First-principles data

[PBE+D3(BJ)] trigonal Pt3 Se4 Te2 (P3m1), 2D sheet, 1L: enthalpy of formation = -0.30 eV per atom
[DFT (LDA)] monoclinic Al2 Ga1 In1 N2 P2 (Pm) (remark: doubtful: it includes the strain energy of another functional's geometry): enthalpy of formation = -0.58 eV per atom
[DFT (r2SCAN)] cubic Al4 As3 Sb1 (P-43m): enthalpy of formation = -0.51 eV per atom
[DFT-PBE] rhombohedral Ga3 O6 Ti1 (R3) (remark: doubtful: it includes the strain energy of another functional's geometry): enthalpy of formation = -2.01 eV per atom
[DFT (LDA)] triclinic B4 Li1 Na7 O10 (P1) (remark: doubtful: it includes the strain energy of another functional's geometry): enthalpy of formation = -2.40 eV per atom
[DFT-PBEsol] Mg3ZnCd2O6 (Pm): enthalpy of formation = -1.88 eV per atom
[DFT-PBE] rhombohedral Hg1 S1 Se1 Zn1 (R3m): enthalpy of formation = -0.46 eV per atom
[DFT-PBE] monoclinic Al2 Ga1 O8 Sc1 Si1 (Cm): enthalpy of formation = -2.69 eV per atom
[DFT-PBE] YScN2 (Pmmn): enthalpy of formation = -1.77 eV per atom
[PBEsol+D3(BJ)] tetragonal Cu2 F1 N1 (P-4m2) (remark: doubtful: it includes the strain energy of another functional's geometry): enthalpy of formation = -0.06 eV per atom
[revTPSS] rhombohedral Li1 Mo1 Na1 O6 Zr1 (R3) (remark: doubtful: it includes the strain energy of another functional's geometry): enthalpy of formation = -2.37 eV per atom
[DFT-PBEsol] monoclinic Hf5 N6 O3 Zr1 (Cm): enthalpy of formation = -2.29 eV per atom
[rVV10] monoclinic Al2 As2 B1 Ga1 Sb2 (Cm) (remark: doubtful: it includes the strain energy of another functional's geometry): enthalpy of formation = -0.04 eV per atom
[SevenNet-0 (machine-learned potential)] orthorhombic Mg1 Pb1 (Pmma): enthalpy of formation = -0.05 eV per atom
[SevenNet-0 (machine-learned potential)] monoclinic Ge1 Ni3 Pt1 Si3 (Pm): enthalpy of formation = -0.50 eV per atom
[DFT-PBE] orthorhombic As2 Ga1 In2 P1 (Imm2): enthalpy of formation = -0.26 eV per atom
[PET-OMat-S (machine-learned potential)] CuPt-ordered InGaAs2 (R3m): enthalpy of formation = -0.26 eV per atom
[DFT-PBEsol] cubic La2 O7 Zr2 (Fd-3m): enthalpy of formation = -3.57 eV per atom; vs observed: formation enthalpy = -4102 kJ/mol (powder, 298 K, high-temperature oxide melt drop solution calorimetry)
[SevenNet-l3i5 (machine-learned potential)] Sc4COCl4 (P2/m), sheet, 1 layer (remark: doubtful: it includes the strain energy of another functional's geometry): enthalpy of formation = -1.99 eV per atom
[DFT (r2SCAN)] Y2GeSiO7 (Cm): enthalpy of formation = -3.17 eV per atom
[DFT (r2SCAN)] Si6Ge2CSn3 (Cm): enthalpy of formation = 0.32 eV per atom
[PBE+D3(BJ)] orthorhombic Br2 O11 Te6 (Cmcm): enthalpy of formation = -0.99 eV per atom
[MACE-MPA-0+D3(BJ) (machine-learned potential)] rhombohedral K1 Li1 O6 Ta2 (R3): enthalpy of formation = -2.84 eV per atom
[DFT-PBEsol] trigonal Ag1 Cu4 Rh3 (P3m1): enthalpy of formation = 0.09 eV per atom